Compound  Symmetry  Case  Functional  Remark  Cell volume per atom [A^3/atom]  lab value
SnZnSeTe  P63mc  -  r²SCAN+rVV10  -  29.8  -
V₆MoRu  P4/mmm  -  DFT-r2SCAN  -  13.5  -
Ni5CuAl4  P4/mmm  -  N12  -  11.4  -
TiF₃Cl  Pm3̄m  -  DFT-r2SCAN  -  12.5  -
Zr2CrMnCo2  Cmcm  -3% biaxial strain in the (100) plane  DFT-r2SCAN  doubtful: it relaxed to a cell whose proportions differ from the given one's by over 8%  14.6  -
Hf₅Se₉Te  P3m1  +2% isotropic strain within the (0001) plane  rev-vdW-DF2  -  26.1  -
AlAsSiS  P3m1  +1% isotropic strain within the (0001) plane  HSE06+D3  -  23.1  -
AgSnSb  P3m1  +1% isotropic strain within the (0001) plane  vdW-DF-C09  doubtful: it relaxed to a cell whose proportions differ from the given one's by over 8%  25.0  -
Pd₉AgBi₂  P4/mmm  -  DFT-HSE06  -  16.6  -
U2Ta  P6/mmm  -  OFR2  -  18.8  -
TiHf2S2Se4  P3m1  at 0.5 GPa  rVV10  -  23.4  -
Zn₂VSe₄  I4̄  -  MACE-MPA-0 (machine-learned potential)  -  25.3  -
Mg₂Ir₂Ga₃  C2/m  -  DFT-r2SCAN  -  16.8  -
Au₄Ag₂Sn₃  C2/m  -  DFT-PBEsol  -  19.7  -
C₂₆H₈Br₂F₁₄N₂O₄  P1̄  -  r²SCAN+D3(BJ)  -  11.3  volume = 11.57 Å³/atom (100 K, diffraction)
Mo₄Ir₃Ni₃  P3m1  -  MACE-MPA-0 (machine-learned potential)  -  14.1  -
UHg₂  P6/mmm  +2.4% isotropic strain within the (0001) plane  MACE-MPA-0 (machine-learned potential)  -  23.9  unstrained UHg2 (P6/mmm): volume = 23.00 Å³/atom (diffraction)
Zr₂PtPdGa₂  P6̄m2  -  SevenNet-l3i5 (machine-learned potential)  -  17.6  -
Cu2Ag7  P-31m  at 3 GPa  r²SCAN+D4  -  15.5  -
LuAuAg  I4mm  -  DFT-r2SCAN  -  19.9  -
CaTiN2  Pmmn  -  PET-OMat-S (machine-learned potential)  -  13.6  volume = 13.41 Å³/atom (293 K, diffraction)
Co₄CuSe₈  F4̄3m  +1% isotropic strain within the (111) plane  PET-OMat-S (machine-learned potential)  -  19.2  -
SiHBr₃  P6₃  under 2 GPa  HSE06+D3  -  25.9  -
SCOC (Sr₂CuO₂Cl₂)  I4/mmm  uniaxially strained by +1% along [110]  DFT-r2SCAN  -  17.8  unstrained Sr2CuO2Cl2 (I4/mmm): volume = 17.63 Å³/atom (diffraction)